{"formula": "SrIn3", "sg": "R-3m, #166", "xc": "HSE06", "DOS near EF (about ±0.2 eV) [states/eV per atom]": 0.339, "Fermi-surface average of vF [10⁵ m/s]": 7.367}
{"formula": "Fr2BaPbF6", "sg": "R3, #146", "xc": "PET-MAD-S 1.6 (machine-learned potential)", "shear modulus (VRH average) [GPa]": 7.56, "Young's modulus (Voigt–Reuss–Hill average) [GPa]": 21.18, "maximum phonon frequency at Γ (simulation cell) [cm^-1]": 415.3, "Poisson's ratio νH in the Hill approximation": 0.402, "longitudinal wave velocity of the polycrystalline aggregate [km/s]": 2.722, "aggregate shear-wave velocity VS [km/s]": 1.104}
{"formula": "YAl3C3", "sg": "P63/mmc, #194", "xc": "r²SCAN", "remark": "without LO-TO splitting", "highest optical phonon frequency at Γ [cm^-1]": 858}
{"formula": "Nb2PtNi", "sg": "I4/mmm", "xc": "PBEsol", "intrinsic resistivity at 300 K [micro-ohm cm]": 12.3}
{"formula": "CsYSSe", "sg": "R3m", "xc": "PBEsol", "formation energy from the elements [eV atom⁻¹]": -1.81}
{"formula": "BaS3", "sg": "Cmcm", "xc": "r²SCAN", "shear modulus (VRH average) [GPa]": 9.44, "Young's modulus (Voigt–Reuss–Hill average) [GPa]": 24.94, "Poisson's ratio νH in the Hill approximation": 0.321, "longitudinal wave velocity of the polycrystalline aggregate [km/s]": 3.352, "aggregate shear-wave velocity VS [km/s]": 1.722}
{"formula": "CuAg2", "sg": "Fmmm, #69", "xc": "r²SCAN", "remark": "doubtful: the cells may differ in a second way, such as a distortion that only some of them made, so their differences needn't come from the stated change", "mean atomic volume [Å³ per atom]": 15.4}
{"formula": "Hf3Rh3Ni2B", "sg": "P-62m, #189", "xc": "HSE06", "mean atomic volume [Å³ per atom]": 14.1}
{"formula": "Ni4Cu3", "sg": "R3, #146", "case": "on the lattice of Pt4Cu3", "xc": "LDA", "net magnetic moment μ [Bohr magnetons per atom]": 0.25}
{"formula": "NbW3", "sg": "Fm-3m, #225", "xc": "LDA", "B0 [GPa]": 300}
{"formula": "La2Fe2AlSiC", "sg": "Cm", "xc": "HISS", "DOS near EF (about ±0.4 eV) [states/eV per atom]": 0.244, "maximum phonon frequency at Γ (simulation cell) [cm^-1]": 804.1}
{"formula": "HgPb3STe3", "sg": "R3m, #160", "xc": "PBEsol", "remark": "doubtful", "ε∞ (isotropic average)": 10.35, "directionally averaged long-wavelength refractive index": 3.218}
{"formula": "Ca2Si3", "sg": "C2/m, #12", "xc": "r2SCAN+rVV10", "formation energy from the elements [eV atom⁻¹]": -0.17}
{"formula": "Ga2AlP3", "sg": "I-4m2", "case": "+1% biaxial strain in the (001) plane", "xc": "GFN1-xTB (tight binding)", "mean atomic volume [Å³ per atom]": 22.3}
{"formula": "RbBeP", "sg": "P-6m2", "xc": "PBEsol", "frequency of the lowest Γ-point optical mode (negative values denote imaginary frequencies) [cm^-1]": 105.9}
{"formula": "Nb2Ru3Co", "sg": "R-3m", "xc": "HSE03", "remark": "without LO-TO splitting", "highest optical phonon frequency at Γ [cm^-1]": 307}
{"formula": "Ta3VW4", "sg": "P4/mmm", "xc": "HSE06", "formation energy from the elements [eV atom⁻¹]": -0.07}
{"formula": "CaSe", "sg": "P63/mmc", "xc": "r²SCAN", "mean atomic volume [Å³ per atom]": 31.9}
{"formula": "LaAuPdIn", "sg": "R3m", "xc": "HSE06", "calculated band gap Eg [eV]": 0.00}
{"formula": "SrPbHf2O6", "sg": "Imm2, #44", "xc": "PET-OMAD-S (machine-learned potential)", "B0 [GPa]": 161}
{"formula": "SiTe2", "sg": "C2/c, #15", "xc": "r2SCAN+D3(BJ)", "maximum phonon frequency at Γ (simulation cell) [cm^-1]": 413.4}
{"formula": "Ti3MoRh2", "sg": "P4/mmm, #123", "case": "on the lattice of Ti3MoCu2", "xc": "WC", "DOS near EF (about ±0.2 eV) [states/eV per atom]": 0.703}
{"formula": "InGa2AlP4", "sg": "I-42m", "xc": "SevenNet-0 (machine-learned potential)", "frequency of the lowest Γ-point optical mode (negative values denote imaginary frequencies) [cm^-1]": 88.05}
{"formula": "Y3Ru2In", "sg": "P4/mmm, #123", "case": "-1% biaxial strain in the (110) plane", "xc": "SevenNet-l3i5 (machine-learned potential)", "remark": "without LO-TO splitting", "highest optical phonon frequency at Γ [cm^-1]": 185}
{"formula": "In3PS3", "sg": "Cm, #8", "xc": "r²SCAN", "density ρ [g/cm³]": 4.150, "average distance from each atom to its closest neighbor [Å]": 2.462, "unit cell dimension a [Å]": 13.52, "unit cell dimension b [Å]": 4.034, "c-axis length [Å]": 7.035, "β (conventional cell) [deg]": 100.3, "experiment": "In3PS3 (cubic): density = 4.99 g/cm³"}
{"formula": "MgP4", "sg": "P21/c, #14", "xc": "HSE06", "mean atomic volume [Å³ per atom]": 19.6, "experiment": "volume = 19.46 Å³/atom (diffraction)"}
{"formula": "Ba2YTaO6", "sg": "C2/m, #12", "case": "on the lattice of Ba2LaTaO6", "xc": "vdW-DF-cx", "calculated smallest direct gap [eV]": 3.266, "experiment": "unstrained Ba2YTaO6 (Fm-3m): band gap = 4.6 eV (powder, diffuse reflectance)"}
{"formula": "W2Re2TeSSe6", "sg": "Pm", "xc": "rev-vdW-DF2", "remark": "doubtful: the cell and its end members may not have kept one structure", "alloy formation enthalpy from the Pmn21 parent compounds WReSSe3 and WReTeSe3 [meV atom⁻¹]": 4.061}
{"formula": "TiGeO4", "sg": "I-4m2, #119", "xc": "HSE06", "calculated band gap Eg [eV]": 4.11}
{"formula": "perovskite SrFeO3", "case": "+4.5% uniaxial strain along [001]", "xc": "vdW-DF", "remark": "without LO-TO splitting", "highest optical phonon frequency at Γ [cm^-1]": 509, "experiment": "unstrained SrFeO3 (cubic perovskite, Pm-3m): highest zone-centre phonon = 559 cm⁻¹ (300 K, far-infrared ellipsometry)"}
{"formula": "α-PtO2", "sg": "P63mc, #186", "case": "-1% biaxial strain in the (0001) plane", "xc": "rev-vdW-DF2", "energy difference ΔE with respect to the unstrained lattice [meV atom⁻¹]": 3.246, "mean biaxial stress (tension positive) [GPa]": -4.180}
{"formula": "HfPdGeSi", "sg": "Pmn21, #31", "xc": "r²SCAN", "unit cell dimension a [Å]": 3.634, "unit cell dimension b [Å]": 5.758, "c-axis length [Å]": 6.630, "density ρ [g/cm³]": 9.230, "average distance from each atom to its closest neighbor [Å]": 2.631}